First-principles data

| compound | symmetry | system | functional | remark | result | measured |
|---|---|---|---|---|---|---|
| VPd | P4/nmm | - | optB86b-vdW | doubtful: it includes the strain energy of another functional's geometry | enthalpy of formation -0.2 eV atom⁻¹ | - |
| ZnAl$_5$S$_8$ | F$\bar{4}$3m | P$_{\mathrm{S}}$ (next to 3 Al and 1 Zn), 1 in 32 | r2SCAN+SOC | doubtful | ΔE$_{sub}$ 0.4 eV | - |
| θ-Al2O3 | C2/m | (100) surface, 11.5 Å film | DFT-r2SCAN | - | ionization energy 7.2 eV | - |
| Cu4I3Cl | P-42m | S substituting for I (site 1 of 2), under -1% of biaxial strain in the (001) plane (on the ordered crystal's own axes), 16.7% S | DFT-PBEsol | - | computed largest gap near E$_F$ 0.996 eV; computed ε(lowest unoccupied) − ε(highest occupied) 0.000 eV | - |
| Ge3SiC | Cm | N substituting for C (next to 3 Ge and 1 Si), 1 in 6 | DFT-r2SCAN | - | ΔE$_{sub}$ -0.2 eV | - |
| rock-salt InAs(110) surface | Fm$\bar{3}$m | 12.0 Å film | WC | - | electronic DOS in a window of about ±0.2 eV centered on the Fermi energy 0.556 states/eV per atom | - |
| Hf$_2$IrAl$_8$ | P4/mmm | neutral C$_{\mathrm{i}}$, 33-atom cell | N12 | - | electronic DOS in a window of about ±0.4 eV centered on the Fermi energy 0.372 states/eV per atom | - |
| CaSn2Bi2 | R-3m | - | DFT-HSE06 | - | electronic DOS in a window of about ±0.2 eV centered on the Fermi energy 0.061 states/eV per atom | - |
| Ca2PtPd | Fm-3m | (110) surface, 4.9 Å film | DFT-r2SCAN | - | surface energy 0.8 J/m^2 | - |
| CdHg$_3$Te$_4$ | Pmn2$_1$ | - | DFT-HSE06 | - | computed electronic band gap 0.3 eV | - |
| Co$_2$FeSi | Pm$\bar{3}$m | - | DFT (LDA) | doubtful: it includes the strain energy of another functional's geometry | enthalpy of formation -0.3 eV atom⁻¹ | Co2FeSi (Fm-3m): formation enthalpy = -154 kJ/mol (powder, 298 K, high-temperature direct synthesis calorimetry) |
| MoSi$_3$C$_4$ | P1 | neutral v$_{\mathrm{C}}$ (site 1 of 4), 32-atom cell | AM05 | doubtful: the cells may differ in a second way, such as a distortion that only some of them made, so their differences needn't come from the stated change | electronic DOS in a window of about ±0.4 eV centered on the Fermi energy 0.242 states/eV per atom | - |
| Na$_2$GaI$_3$ | Immm | - | DFT-HSE06 | - | computed largest gap near E$_F$ 3.263 eV; computed ε(lowest unoccupied) − ε(highest occupied) 3.263 eV | - |
| CaMgNiGe2 | I-4m2 | - | TM | - | electronic DOS in a window of about ±0.4 eV centered on the Fermi energy 0.493 states/eV per atom | - |
| LaYGe$_3$(001) surface | Cmcm | 6.0 Å film | DFT-r2SCAN | doubtful | electronic DOS in a window of about ±0.2 eV centered on the Fermi energy 0.604 states/eV per atom | - |
| Hg$_2$OCl | P$\bar{1}$ | S$_{\mathrm{O}}$, 1 in 8 | DFT-PBEsol | - | computed largest gap near E$_F$ 1.683 eV; computed ε(lowest unoccupied) − ε(highest occupied) 1.683 eV | - |